When C6Si5V (P3m1) is calculated with MS-B86bl, the cell volume per atom is 11 Å^3/atom.

We ran DFT (r2SCAN) on CdMg3S2Te2 (Pm) ((001)-plane biaxial strain: -1.5%) and found that its cell length a is 7.354 angstrom, its lattice parameter b is 4.250 angstrom, its cell length c is 7.554 angstrom, its theoretical density is 3.753 g/cc, its mean nearest-neighbour (NN) spacing is 2.536 angstrom and its d_min(Te–first shell) is 2.710 angstrom.

We ran MACE-MPA-0 (machine-learned potential) on Fe2LaO9RuSr2 (P-3m1) (remark: doubtful: the cell and its end members may not have kept one structure) and found that its alloy formation enthalpy from the P-3m1 parent compounds Sr2LaFe3O9 and Sr2LaRu3O9 is -70.95 meV/atom.

We ran PET-MAD-S 1.6 (machine-learned potential) on SrMg2Zn2 (I4/mmm) and found that its elastic constant C44 is 26.56 GPa and its VRH Poisson's ratio is 0.308.

When SeTe2 (R3m) ((0001)-plane biaxial strain: -2.4%) is calculated with HSE06+D3(BJ), the calculated band gap is 0.8 eV.

When Ga2GeN4Zn (Pmm2) (constrained to the ZnGa2SnN4 lattice) is calculated with hybrid DFT (HSE06), the calculated min. direct gap is 1.424 eV. Experiment gives unstrained Ga2GeN4Zn (alloy, P63mc) a band gap of 3.02 eV.

We ran hybrid DFT (HSE06) on SrZnAsH (P3m1) and found that its maximum zone-centre phonon frequency ω_max of the modelled cell is 1200 cm-1.

We ran AM05 on HgS3Te2Zn4 (Imm2) and found that its cell volume per atom is 24 Å^3/atom.

When SrSiP (P4/nmm) is calculated with DFT (PBEsol), the cell volume per atom is 24 Å^3/atom.

We ran SCAN on Mg3SeTe5Zn3 (Cm) and found that its calculated band gap is 1.5 eV.

We ran DFT (r2SCAN) on Cu2S2SiTe (Imm2) (external pressure of 4 GPa) (remark: doubtful) and found that its ε(0) is 10.

We ran r2SCAN+rVV10 on AsAuO4 (C2/c) (constrained to the AuPO4 lattice) and found that its calculated band gap is 2.4 eV.

When Ge2STe (R3m) (external pressure of 2 GPa) is calculated with r2SCAN+rVV10, the cell length a is 3.950 angstrom, the cell length c is 20.07 angstrom, the theoretical density is 5.602 g/cc, the mean nearest-neighbour (NN) spacing is 2.663 angstrom, the d_min(Te–first shell) is 2.765 angstrom and the first-shell Te bond distance (max.) is 2.765 angstrom.

When AgAl4Cu2 (Cmmm) is calculated with DFT (r2SCAN), the density of electronic states g(E) within roughly 0.2 eV on either side of the Fermi level is 0.263 states/eV per atom.

We ran SCAN on Al6CoIr2Ti3 (Cmmm) (external pressure of 5 GPa) and found that its density of electronic states g(E) within roughly 0.4 eV on either side of the Fermi level is 0.581 states/eV per atom.

When chalcopyrite zinc tin nitride (external pressure of 7.5 GPa) is calculated with hybrid DFT (HSE06), the ΔV/V is -4.370 %.

When C5Ta2Ti2W (P3m1) is calculated with DFT (PBEsol), the lowest zone-center optical phonon frequency (negative if imaginary) is 34.32 cm-1.

When LuIr (P63/mmc) (+2.4% uniaxial strain along [0001]) is calculated with DFT (r2SCAN), the mean ε_trans is -1.267 %.

When AlInN2 (R-3m) (under biaxial strain of +3.6% in the (0001) plane, other dimensions fixed) is calculated with hybrid DFT (HSE06), the calculated band gap is 2.3 eV. Experimentally, Al0.5In0.5N (alloy, wurtzite, P63mc) has an optical gap of 2.56 eV (film, sputtered on sapphire, degenerate n-type 10^20-10^21 cm-3, Burstein-Moss shifted).

When NiRuTiZn (Pmmm) (constrained to the ScRuNiZn lattice) is calculated with DFT (PBEsol), the average Fermi velocity is 3.278 10⁵ m/s, the highest spin moment of any atom is 0.000 μB, the isotropically averaged Drude plasma energy is 2.470 eV and the ρ × λ (directional average) is 34.45 10⁻¹⁶ Ω m².

When AsAuLaNa (F-43m) is calculated with DFT (r2SCAN), the hole effective mass m_h* harmonically averaged over directions is 0.491 mₑ.

We ran DFT (PBEsol) on potassium niobium oxide (R-3) and found that its lowest zone-center optical phonon frequency (negative if imaginary) is 114.2 cm-1, its mean high-frequency relative permittivity is 3.853, its long-wavelength refractive index n_∞ averaged over polarisation directions is 1.963 and its Δn (n_e − n_o) is -0.353. Experiment gives KNbO3 (Amm2) an electronic permittivity of 4.69 and a refractive index of 2.33 (at 633 nm). Experiment gives KNbO3 (orthorhombic, Amm2) a size of the birefringence of 0.1323 (single crystal, at 1064 nm).

When Cu4HgO5 (I4/m) is calculated with DFT (PBEsol) (remark: without LO-TO splitting), the top zone-centre optical mode is 661 cm-1.

When C2GeSi (R3m) (+2.4% shear, axes [1-100] and [0001]) is calculated with DFT (PBEsol) (remark: doubtful: the gap is so narrow that the bands may be crossed or inverted), the calculated min. direct gap is 1.734 eV.